Calculated properties

When TiNb₁₅ [Pm-3m] is calculated with PET-OMAD-S (machine-learned potential), the average volume per atom is 17.5 Å^3/atom.
We ran MS-PBEl on TiNi₃ [Pmmn] (5 GPa) and found that its average volume per atom is 11.2 Å^3/atom. Experimentally, TiNi3 (P63/mmc) at ambient pressure has a volume of 11.67 Å³/atom (diffraction).
We ran HSE06 on PbZnS2 [I-42d] (remark: doubtful: it relaxed to a cell whose proportions differ from the given one's by over 8%) and found that its average volume per atom is 24.6 Å^3/atom.
When cadmium metagermanate perovskite [Pnma] is calculated with r²SCAN, the average volume per atom is 10.3 Å^3/atom. Experiment gives CdGeO3 (C2/c) a volume of 13.41 Å³/atom (diffraction).
We ran GGA-PBEsol on La₂ScAlO₆ [I4/m] and found that its average volume per atom is 11.9 Å^3/atom.
When CsCdZn₃As₃ [Pmm2] is calculated with PET-MAD-S 1.6 (machine-learned potential), the average volume per atom is 24.5 Å^3/atom.
When MoFeB2 [Pnma] is calculated with r²SCAN, the average volume per atom is 9.2 Å^3/atom.
We ran EAM (force field) on Cu₃AuAg₆ [C2] and found that its average volume per atom is 15.7 Å^3/atom.
When orthorhombic PdSn is calculated with r²SCAN, the average volume per atom is 19.5 Å^3/atom. In the lab, it shows a volume of 18.74 Å³/atom (diffraction).
We ran GGA-PBEsol on AlGa3N2As2 [R3m] and found that its average volume per atom is 16.6 Å^3/atom.
We ran PET-OMat-S+D3(BJ) (machine-learned potential) on C20H14N2 [P-1] (at 2 GPa) (remark: doubtful: it relaxed to a cell whose proportions differ from the given one's by over 8%) and found that its average volume per atom is 8.2 Å^3/atom. In experiments on C20H14N2 (P-1) at ambient pressure, the volume is 9.28 Å³/atom (296 K, diffraction).
When BaGe₃O₄ [P-62c] (under biaxial strain of +1.6% in the (10-10) plane) is calculated with r²SCAN, the average volume per atom is 17.2 Å^3/atom.
We ran HSE06 on β-polonium and found that its average volume per atom is 36.3 Å^3/atom. Experimentally, it has a volume of 36.61 Å³/atom (diffraction).
We ran HSE06 on Hg₂MgSTe₂ [I-4m2] and found that its average volume per atom is 31.5 Å^3/atom.
We ran r2SCAN+D3(BJ) on Sr₃Bi₂Se₆ [R-3m] and found that its average volume per atom is 29.7 Å^3/atom.
When NaMoW₂Se₃ [P2₁/m] is calculated with SevenNet-0 (machine-learned potential), the average volume per atom is 21.5 Å^3/atom.
When monoclinic Cu₂SiS₃ (under biaxial strain of -1.5% in the (001) plane) is calculated with HSE06, the average volume per atom is 17.5 Å^3/atom.
When Hg₃Zn₃S₄Se₂ [P3m1] (-1.5% uniaxial strain parallel to [11-20]) is calculated with PET-OMat-S+D3(BJ) (machine-learned potential), the average volume per atom is 23.5 Å^3/atom.
When Ta₆Pd₇ [R-3m] is calculated with HSE06, the average volume per atom is 16.2 Å^3/atom.
When AuGe₄ [Ccce] (under biaxial strain of +1.2% in the (010) plane) is calculated with r²SCAN, the average volume per atom is 19.3 Å^3/atom.
We ran r²SCAN on La3NbO7 [Pnma] and found that its average volume per atom is 15.1 Å^3/atom. When it is measured, the volume is 14.94 Å³/atom (diffraction).
We ran GGA-PBEsol on MgV₂O₄ [I4₁/amd] and found that its average volume per atom is 10.3 Å^3/atom. Experiment gives MgV2O4 (Fd-3m) a volume of 10.66 Å³/atom (diffraction).
When Ca3WO6 [P21/c] (+1% biaxial strain in the (100) plane) is calculated with r²SCAN, the average volume per atom is 13.1 Å^3/atom. Measurements on unstrained Ca3WO6 (P21/c) find a volume of 12.91 Å³/atom (diffraction).
We ran EAM (force field) on Fe₂Co₃PtNi₂ [Cmmm] and found that its average volume per atom is 11.4 Å^3/atom.